DFT results

[DFT (r2SCAN)] CaCdGe [P-62m]: ΔHf = -0.58 eV atom⁻¹
[r2SCAN+U] La2O9Ti3 [I4mm]: ΔHf = -3.42 eV atom⁻¹
[hybrid DFT (HSE06)] TiO2 [P6222]: calculated lowest direct bandgap = 5.19 eV, mass per unit volume = 2.26 g cm⁻³, energy relative to competing phases = 74 meV atom⁻¹ [measured: TiO2 (anatase, I41/amd): smallest direct gap = 3.5 eV; TiO2 (phase not stated): density = 4.24 g/cm³ (ceramic, true density)]
[r2SCAN+rVV10] ReCl5 [C2/c]: calculated lowest direct bandgap = 0.43 eV
[DFT (r2SCAN)] Ti2Mo2AlC3 [P63/mmc]: net magnetization = 0.00 μB/atom
[DFT (r2SCAN)] Co3Fe3Ge2La2 [P-4m2]: net magnetization = 1.18 μB/atom
[DFT-PBE] As2MnZn2 [P-3m1]: net magnetization = 0.00 μB/atom
[DFT-PBE] FeSi6V2 [C222]: volume = 12.3 Å^3/atom
[DFT (r2SCAN)] LuO4ScSr [Cmcm]: mass per unit volume = 6.41 g cm⁻³, cohesive energy Ec = 6.64 eV atom⁻¹
[DFT (r2SCAN)] BaRhAsH [P4/nmm]: volume = 20.6 Å^3/atom
[DFT (r2SCAN)] Ni3Sc2Si5 [Ibam]: mass per unit volume = 4.87 g cm⁻³, energy relative to competing phases = -6 meV atom⁻¹, cohesive energy Ec = 5.26 eV atom⁻¹, density of states at the Fermi level = 0.27 per eV per atom
[r2SCAN+rVV10] Cl3Cu3I3Mo [R-3]: maximum local magnetic moment = 1.89 μB, net magnetization = 0.00 T
[DFT-PBE] argentic oxide (AgO) [Fm-3m]: net magnetization = 0.00 μB/atom
[DFT-PBEsol] Ga2Li5 [R-3m], compare: mixture: V0 (PBEsol) = 15.31 Å^3/atom, PBEsol formation energy = -0.262 eV atom⁻¹
[r2SCAN+rVV10] AgHgITe [Pmma]: mass per unit volume = 6.94 g cm⁻³, energy relative to competing phases = 15 meV atom⁻¹, cohesive energy Ec = 2.19 eV atom⁻¹
[hybrid DFT (HSE06)] Ge2P2Zn [I41/amd]: calculated lowest direct bandgap = 0.17 eV
[DFT (r2SCAN)] Na3O6Os [P21]: ΔHf = -1.35 eV atom⁻¹
[r2SCAN+rVV10] Br2ClRb [P4mm]: ΔHf = -1.11 eV atom⁻¹
[DFT (r2SCAN)] F3K [R-3m]: net magnetization = 0.00 μB/atom
[DFT (r2SCAN)] Mn6CoAl3 [R-3m]: calculated bandgap = 0.00 eV
[DFT (r2SCAN)] B4TaTi [Immm]: net magnetization = 0.00 μB/atom
[hybrid DFT (HSE06)] BiI3Sc2Se3 [P21/m]: calculated lowest direct bandgap = 2.53 eV
[DFT (r2SCAN)] Bi4Cu3La3 [I-43d]: net magnetization = 0.00 μB/atom
[PBEsol+DMFT at 600 K] CrMoNa2S4 [P3m1], double counting: following, kelvin: 600: spectral weight on magnetic ions normalised to the total at the poorer edge of the DMFT energy gap, assigned 0 if there is no gap or a broad band sets it = 73 %
[DFT (r2SCAN)] BaFeLaMnO6 [P4/nmm]: mass per unit volume = 6.72 g cm⁻³, energy relative to competing phases = -1 meV atom⁻¹, cohesive energy Ec = 5.80 eV atom⁻¹
[DFT-PBE] Ba2Gd3H13 [P1]: ΔHf = -0.53 eV atom⁻¹
[DFT-PBE] Au4GdIn3 [Im-3m]: net magnetization = 0.90 μB/atom
[DFT (r2SCAN)] Fe2Sc3Si3 [Cmcm]: ΔHf = -0.68 eV atom⁻¹
[DFT (r2SCAN)] caesium perbromate (CsBrO4) [I41/amd]: net magnetization = 0.00 μB/atom
[r2SCAN+U+V (U and V by linear response)] α-MnTe [P63/mmc], element: Mn: Eg (r2SCAN+U+V) = 1.18 eV [measured: band gap = 1.27 eV]
[DFT (r2SCAN)] Gd2Ir3Os [R-3m]: ΔHf = -0.68 eV atom⁻¹
[hybrid DFT (HSE06)] HfOS [P63mc]: calculated lowest direct bandgap = 3.17 eV